DFT results

* AlVC2 (R-3m): DFT-PBEsol Debye temperature derived from elastic moduli 907.7 K
* Ti3AlB (Pm-3m): PET-OMAD-S (machine-learned potential) longitudinal sound velocity vl (polycrystalline) 7.853 km/s, polycrystalline transverse sound velocity 4.655 km/s, Debye temperature derived from elastic moduli 619.7 K
* Cs3RbBr4 (Pm-3m): DFT (LDA) volume per atom 42 Å^3/atom
* Ti2In (I4/mmm): DFT-PBEsol (remark: without LO-TO splitting) ω_max(Γ) 236 cm-1
* wurtzite CuI (P63mc): DFT-PBEsol second-order elastic constant C33 87.31 GPa, second-order elastic constant C44 13.71 GPa, νH 0.348, longitudinal sound velocity vl (polycrystalline) 3.437 km/s, polycrystalline transverse sound velocity 1.660 km/s, Debye temperature derived from elastic moduli 186.9 K; vs experiment: CuI (F-43m): Debye temperature = 168 K (polycrystal, calorimetric, adiabatic calorimetry from 5 K); CuI (zincblende, F-43m): longitudinal speed of sound = 2.797 km/s (single crystal, 300 K, Hill average of single-crystal constants, ultrasonic pulse)
* RhGa3 (Pm-3m): DFT-r2SCAN density of electronic states g(E) within roughly 0.2 eV on either side of the Fermi level 0.525 states/eV per atom
* C (R-3m), -4.5% biaxial strain in the (0001) plane: GFN1-xTB (tight binding) strain-induced change in total energy 184.4 meV atom⁻¹, direction-averaged in-plane stress σip (positive for tension) -83.60 GPa
* Lu2ZrB6 (R-3m): TPSS (remark: doubtful: it includes the strain energy of another functional's geometry) enthalpy of mixing ΔH_mix from the P6/mmm end members LuB2 and ZrB2 0.598 meV atom⁻¹
* hexagonal InGaO3, +0.8% uniaxial strain along [0001]: DFT-PBEsol (remark: without LO-TO splitting) ω_max(Γ) 638 cm-1
* LaScAs2 (P4/mmm): PET-OMAD-S (machine-learned potential) polycrystalline transverse sound velocity 2.260 km/s, Debye temperature derived from elastic moduli 257.4 K
* MgO, -1% biaxial strain in the (111) plane: HSE06@PBE computed lowest direct band-gap energy E_dir 6.659 eV; vs experiment: unstrained MgO (Fm-3m): band gap = 7.8 eV
* A15 Nb3Sn (Pm-3n), +1.5% biaxial strain in the (001) plane: DFT-r2SCAN theoretical density 8.722 g/cm3, mean distance to the closest neighbouring atom 2.695 Å, shortest bond length from Sn to its first coordination sphere 2.957 Å, longest center-to-vertex distance in the Sn coordination polyhedron 2.992 Å, out-of-plane strain normal to (001) -1.604 %; vs experiment: unstrained Nb3Sn (Cr3Si type, Pm-3n): density = 8.92 g/cm³ (from X-ray cell, X-ray density)